compound & symmetry & case & method & remark & result & lab value \\
\hline
Rb₂SnCl₄Br₂ & #139 & - & GAM & - & calculated E_g (direct) 1.866 eV & - \\
AuInTe2 & P1 & - & DFT-PBEsol & - & atomic volume 29.7 Å3/atom & - \\
B₂S₃ & #36 & uniaxial [100] strain of +1% & DFT-PBEsol & without LO-TO splitting & ω_max(Γ) 710 cm-1 & - \\
ordered ZnS₀.₈Se₀.₂ & #8 & - & hybrid DFT (HSE06) & - & heat of formation -0.95 eV per atom & - \\
ZrV₃ & #225 & - & DFT-PBEsol & without LO-TO splitting & ω_max(Γ) 236 cm-1 & - \\
beta-As₂Te₃ & - & - & r2SCAN+D3(BJ) & - & lowest optical-branch frequency at the BZ center (negative for an imaginary mode) 16.68 cm-1 & - \\
Sr₅Mg & #123 & - & hybrid DFT (HSE06) & - & calculated bandgap 0.00 eV & - \\
BaSb₂O₆ & #123 & biaxially strained by +1% in the (001) plane & hybrid DFT (HSE06) & - & ΔE vs. the undeformed cell 3.095 meV/atom; average in-plane stress (tensile positive) 3.522 GPa & - \\
Ca₃AlO & #221 & uniaxial [110] strain of -1% & HSE03 & doubtful: the k-mesh, or the interpolation on it, may be too coarse & ΔE vs. the undeformed cell 0.793 meV/atom; uniaxial stress σ (positive in tension) -1.097 GPa & - \\
FeB & Cmcm & +2.4% biaxial strain in the (001) plane & AM05 & - & magnetic moment 0.65 μB per atom & unstrained FeB (Pnma): saturation moment per atom = 0.549 μB (powder, magnetometry) \\
InGa₆P₄Sb₃ & #8 & - & PET-OMat-S+D3(BJ) (machine-learned potential) & - & heat of formation -0.19 eV per atom & - \\
thortveitite-type Mn₂As₂O₇ & - & - & PET-OMat-S (machine-learned potential) & not the ground state; without LO-TO splitting & ω_max(Γ) 912 cm-1 & - \\